Simulation summary

When trigonal GeBi2Sb2Te7 (space group P-3m1) (uniaxial strain ∥ [11-20]: +3%, transverse dimensions constant) is calculated with HSE06@PBE (remark: doubtful: the step to a band edge, which was taken from another method's bands, may not hold here), the calculated bandgap is 0.37 eV. When orthorhombic La2Ni2Ga3Al (space group Amm2) is calculated with GGA-PBEsol, the calculated bandgap is 0.00 eV. When zinc-blende AlP (space group F-43m) is calculated with GGA-PBE, the calculated bandgap is 1.63 eV. When AlP (F-43m) is measured, the band gap is 2.45 eV (zincblende, 298 K, indirect). When Rb2Hf2O5 (space group P4/mmm) is calculated with GGA-PBE, the calculated bandgap is 1.95 eV. When monoclinic Na2H2OTe (space group Pm) (uniaxial strain ε = -3% along [010]) is calculated with GW (G₀W₀@PBEsol), the calculated bandgap is 3.20 eV. We ran HSE06@PBE on MgZnO2 (space group Pmn21) (+3% uniaxial strain along [010]) and found that its calculated bandgap is 3.42 eV. Experiment gives MgZnO2 (alloy, P63mc) a band gap of 4.5 eV (film). When tetragonal Ge4SSe3 (space group P4/mmm) is calculated with optB86b-vdW, the calculated bandgap is 0.00 eV. Experimentally, GeS0.25Se0.75 (alloy, Pnma) has a band gap of 1.27 eV (nanostructure, diffuse reflectance). We ran GGA-PBE on orthorhombic Ba3ZrTi2O9 (space group Cmm2) (+1.6% biaxial strain parallel to (100)) and found that its calculated bandgap is 2.10 eV. We ran HSE06@PBE on monoclinic KH2PO3S (space group Cm) and found that its calculated bandgap is 6.00 eV. When orthorhombic AlB5P6 (space group Amm2) is calculated with HSE06@PBE, the calculated bandgap is 0.94 eV. When SiSSe (space group P3m1) is calculated with PBE0@PBE, the calculated bandgap is 1.97 eV. When monoclinic In3AlAs4 (space group Cm) is calculated with HSE, the calculated bandgap is 0.98 eV. We ran GGA-PBE on monoclinic Ge3Sn3N8 (space group Pm) (uniaxial strain ε = -1% along [001]) and found that its calculated bandgap is 0.55 eV. When CsCl-type cesium auride (space group Pm-3m) is calculated with PBE+SOC, the calculated bandgap is 1.05 eV. As measured, it has an optical gap of 2.6 eV (optical absorption). When rhombohedral Cd2SnGeO6 (space group R3) (+2.4% (0001) biaxial strain, out-of-plane dimension fixed) is calculated with HSE06@PBE, the calculated bandgap is 2.21 eV. We ran PBEsol+SOC on AgSbTe2 (space group P4/mmm) and found that its calculated bandgap is 0.00 eV. In the lab, AgSbTe2 (rocksalt, Fm-3m) shows a band gap of 0.01 eV.